Q: What does optB86b-vdW give for hexagonal GeTe (P63mc, hexagonal)?
A: The V/N is 27.9 A^3/atom.
As measured, GeTe (Fm-3m) has a volume of 27.16 Å³/atom (diffraction).

Task: estimate the HSE result for CdP4 (P21/c).
Answer: V/N 20.7 A^3/atom
Experiment gives it a volume of 20.67 Å³/atom (diffraction).

Task: estimate the r2SCAN+rVV10 result for orthorhombic SrB4O7 (Pmn21, orthorhombic).
Answer: V/N 8.3 A^3/atom
In the lab, SrB4O7 (Pmn21) shows a volume of 8.42 Å³/atom (diffraction).

Q: What does r2SCAN+rVV10 give for hexagonal SrAu5 (P6/mmm, hexagonal)?
A: The V/N is 20.9 A^3/atom.
In the lab, it shows a volume of 21.10 Å³/atom (diffraction).

Q: What does r²SCAN give for tetragonal Zn2PI (P-4m2, tetragonal)?
A: The V/N is 25.4 A^3/atom.

Task: estimate the r²SCAN result for tetragonal BaAlSiBi (I4/mmm, tetragonal).
Answer: V/N 29.0 A^3/atom

Q: What does r2SCAN+rVV10 give for orthorhombic TlTe3 (Cmcm, orthorhombic)?
A: The V/N is 35.6 A^3/atom.

Task: estimate the r2SCAN+rVV10 result for NaAlBr4 (Cmcm).
Answer: V/N 32.2 A^3/atom

Q: What does HSE give for SrSb2O6 (C2/m)?
A: The V/N is 15.0 A^3/atom.
Measurements on SrSb2O6 (P-31m) find a volume of 14.35 Å³/atom (294 K, diffraction).

Task: estimate the r²SCAN result for tetragonal LiMgGa2 (I4/mmm, tetragonal).
Answer: V/N 16.9 A^3/atom

Task: estimate the r²SCAN result for tetragonal Li3Pb2 (P4/mmm, tetragonal).
Answer: V/N 21.6 A^3/atom

Task: estimate the r²SCAN result for tetragonal Cu3Be2H (I4/mmm, tetragonal).
Answer: V/N 8.8 A^3/atom

Q: What does r²SCAN give for tetragonal Ag2PbBr4 (P4/mmm, tetragonal)?
A: The V/N is 29.7 A^3/atom.

Task: estimate the r²SCAN result for rhombohedral KSn2(PO4)3 (R-3c, rhombohedral).
Answer: V/N 13.9 A^3/atom
In experiments on KSn2(PO4)3 (R-3), the volume is 13.13 Å³/atom (296 K, diffraction).

Q: What does r2SCAN+rVV10 give for orthorhombic PbCu2SnTe3 (Pnma, orthorhombic)?
A: The V/N is 28.7 A^3/atom.

Q: What does r²SCAN give for tetragonal HfZr2N3 (I4/mmm, tetragonal)?
A: The V/N is 11.9 A^3/atom.

Q: What does r2SCAN+rVV10 give for hexagonal Cs6PtTe2 (P-62m, hexagonal)?
A: The V/N is 46.1 A^3/atom.

Task: estimate the r2SCAN+rVV10 result for rhombohedral Li8BaCd (R3m, rhombohedral).
Answer: V/N 25.4 A^3/atom

Q: What does r²SCAN give for PtZnSi (Pnma)?
A: The V/N is 15.2 A^3/atom.

Task: estimate the r²SCAN result for SrAu3Ge (P4mm).
Answer: V/N 22.2 A^3/atom
As measured, SrAu3Ge (P4/nmm) has a volume of 21.63 Å³/atom (295 K, diffraction).

Task: estimate the r²SCAN result for orthorhombic K2ZnOS (Ima2, orthorhombic).
Answer: V/N 21.5 A^3/atom

Task: estimate the r2SCAN+U result for spinel HgCr2O4.
Answer: V/N 11.8 A^3/atom
When it is measured, the volume is 11.53 Å³/atom (293 K, diffraction).

Task: estimate the r²SCAN result for tetragonal LiMgSCl (P4/nmm, tetragonal).
Answer: V/N 17.3 A^3/atom

Q: What does r²SCAN give for cubic ScNi4Au (F-43m, cubic)?
A: The V/N is 12.9 A^3/atom.